DFT results

CoLaTeO6 (P312, trigonal) | HSE06 hybrid DFT | high-frequency dielectric constant: 4.01 | refractive index n: 2.00 | refractive index anisotropy (Δn): 0.143 | sub-gap reflectivity R: 0.111 | optical polarizability: 13.9 Å³ per formula unit
CuHgSI (Pna21) | HSE06 hybrid DFT | high-frequency dielectric constant: 6.39 | refractive index n: 2.53 | refractive index anisotropy (Δn): 0.274 | sub-gap reflectivity R: 0.188 | optical polarizability: 15.8 Å³ per formula unit
GeO2 (Ima2, orthorhombic) | HSE06 hybrid DFT | high-frequency dielectric constant: 2.23 | refractive index n: 1.49 | refractive index anisotropy (Δn): 0.040 | sub-gap reflectivity R: 0.039 | optical polarizability: 4.00 Å³ per formula unit [observed: GeO2 (P42/mnm): electronic permittivity 4.1 (in the basal plane); GeO2 (hexagonal, P3121): size of the birefringence 0.04; GeO2 (quartz, P3121): refractive index 1.735]
ZnYAsO (P4/nmm, tetragonal) | r2SCAN meta-GGA | high-frequency dielectric constant: 8.85 | lattice contribution to the permittivity ε_latt: 16.5 | refractive index n: 2.97 | refractive index anisotropy (Δn): 0.443 | sub-gap reflectivity R: 0.247 | optical polarizability: 11.9 Å³ per formula unit
TiRh2CoO6 (R3, rhombohedral) | r²SCAN+U and HSE06 | high-frequency dielectric constant: 7.02 | lattice contribution to the permittivity ε_latt: 8.48 | refractive index n: 2.65 | refractive index anisotropy (Δn): 0.002 | sub-gap reflectivity R: 0.204 | optical polarizability: 16.6 Å³ per formula unit
SrCu2F8 (C2/m) | r²SCAN and r²SCAN+rVV10 | high-frequency dielectric constant: 2.64 | lattice contribution to the permittivity ε_latt: 3.25 | refractive index n: 1.63 | refractive index anisotropy (Δn): 0.271 | sub-gap reflectivity R: 0.057 | optical polarizability: 12.7 Å³ per formula unit
Be2Ge2AsP3 (C2) | r2SCAN meta-GGA | high-frequency dielectric constant: 9.96 | lattice contribution to the permittivity ε_latt: 1.14 | refractive index n: 3.16 | refractive index anisotropy (Δn): 0.047 | sub-gap reflectivity R: 0.269 | optical polarizability: 25.8 Å³ per formula unit
SrGa4O7 (C2/c) | HSE06 hybrid DFT | high-frequency dielectric constant: 2.96 | refractive index n: 1.72 | refractive index anisotropy (Δn): 0.037 | sub-gap reflectivity R: 0.070 | optical polarizability: 16.1 Å³ per formula unit